Computed values

| compound | symmetry | case | theory | calculated bandgap [eV] | experimental value |
|---|---|---|---|---|---|
| Mg4LaY | F-43m | - | HSE | 0.00 | - |
| ordered Sc₀.₅Al₀.₅N | P4̄m2, No. 115 | (001) plane strained biaxially by -2% | LC-ωPBE | 8.59 | - |
| ordered Mg₀.₂₅Cd₀.₂₅Zn₀.₅O | P3m1, No. 156 | - | B3PW91 | 2.18 | - |
| ordered Hg₀.₇₅Zn₀.₂₅S₀.₇₅Te₀.₂₅ | R3m, No. 160 | - | optPBE-vdW | 0.00 | - |
| ordered Sc₂GeBr₁.₅Cl₀.₅ | Cm, No. 8 | in the unit cell of Y₄Ge₂Br₃Cl | r²SCAN | 0.58 | - |
| NiS | Fm-3m | - | DFT-LDA | 0.00 | NiS (hexagonal NiAs-type, low-temperature phase, P63/mmc): band gap 0.15 eV (single crystal, optical reflectivity) |
| PbGe₄S₂Se₃ | R3m, No. 160 | - | HSE03 | 0.33 | - |
| ScAuAg | I4mm, No. 107 | uniaxial [110] strain of +1% | r2SCAN+SOC | 0.00 | - |
| Cs₂AgAuTe₂ | P6̄m2, No. 187 | uniaxial [0001] strain of +0.5% | HSE | 0.29 | - |
| ordered Sr₀.₅Ca₀.₅SnTeS | P2/m, No. 10 | - | HSE | 1.45 | - |
| GeSi₂N₄ | Fd3̄m, No. 227 | at a pressure of 2.5 GPa | GFN1-xTB (tight binding) | 3.25 | - |
| ordered In₀.₅Al₂.₅N₂As | R3, No. 146 | (0001) plane strained biaxially by +0.8% | GGA-PBEsol | 0.62 | - |